DFT results

At the DFT (r2SCAN) level, ordered Mg0.5Zn0.5Hf0.25Zr1.75 in I4mm (under uniaxial strain of +2% in the [001] direction) shows a cell volume per atom of 21.8 A^3/atom.

At the DFT-PBEsol level, HfGeN2O in I4mm shows a cell volume per atom of 15.2 A^3/atom.

According to MACE-MPA-0 (machine-learned potential), NbPd2Al in P4/mmm (at 6 GPa) has a cell volume per atom of 14.7 A^3/atom.

At the DFT-PBEsol level, CuCo3Mo2 in P-6m2 (remark: doubtful) shows a cell volume per atom of 12.2 A^3/atom.

At the OFR2 level, ordered Al0.25In0.75P0.5Sb0.5 in Cm shows a cell volume per atom of 28.1 A^3/atom.

According to DFT (LDA), ordered K0.5Na1.5PtH2 in P-4m2 has a cell volume per atom of 17.0 A^3/atom.

At the PET-OMAD-S (machine-learned potential) level, ordered Hg0.5Zn0.5Se0.25S0.75 in C2 shows a cell volume per atom of 22.8 A^3/atom.

According to rVV10, TiF in R-3m (+2% equibiaxial strain in (0001)) has a cell volume per atom of 13.7 A^3/atom.

According to DFT (LDA), BeZnGe2P2As2 in P1 has a cell volume per atom of 19.2 A^3/atom.

According to PET-OMat-S (machine-learned potential), Cu2CdGeS2Te2 in Fmm2 has a cell volume per atom of 24.6 A^3/atom.

At the hybrid DFT (HSE06) level, Cu3Au-type InPt3 (-0.8% equibiaxial strain in (111)) shows a cell volume per atom of 15.9 A^3/atom. Experimentally, unstrained InPt3 (Pm-3m) has a volume of 15.86 Å³/atom (diffraction).

At the r2SCAN+SOC level, Al2ZnNiIr2Ti3 in Amm2 shows a cell volume per atom of 14.6 A^3/atom.

At the mBEEF level, A15 RhV3 shows a cell volume per atom of 13.3 A^3/atom. As measured, it has a volume of 13.54 Å³/atom (diffraction).

According to WC, Al2SrTe4 in I422 (-0.75% equibiaxial strain in (001)) has a cell volume per atom of 31.9 A^3/atom.

According to hybrid DFT (HSE06), CsPS3 in Immm has a cell volume per atom of 33.3 A^3/atom.

At the HSE12s level, ordered ZrNbAl0.25Ga0.75 in Amm2 shows a cell volume per atom of 18.9 A^3/atom.

According to r2SCAN+SOC, BiHfMg in P4/nmm has a cell volume per atom of 23.8 A^3/atom.

According to DFT (r2SCAN), Zn7V in Fm-3m has a cell volume per atom of 13.9 A^3/atom.

According to r2SCANh, ordered In0.2Ga0.8P0.4As0.6 in R3m (-1.2% equibiaxial strain in (0001)) has a cell volume per atom of 22.3 A^3/atom.

According to rev-vdW-DF2, Sn3In in I4/mmm has a cell volume per atom of 27.3 A^3/atom.

At the DFT-PBEsol level, monoclinic Sc2O3 shows a cell volume per atom of 10.9 A^3/atom. Measurements on Sc2O3 (Ia-3) find a volume of 11.96 Å³/atom (diffraction).

According to rev-vdW-DF2, ordered In0.6Al0.4Sb in I-4m2 has a cell volume per atom of 33.3 A^3/atom.

According to DFT-PBEsol, ErGeS in P4/nmm has a cell volume per atom of 20.1 A^3/atom.

At the WC level, ordered Ba0.5Ca0.5InN in Imma shows a cell volume per atom of 20.9 A^3/atom.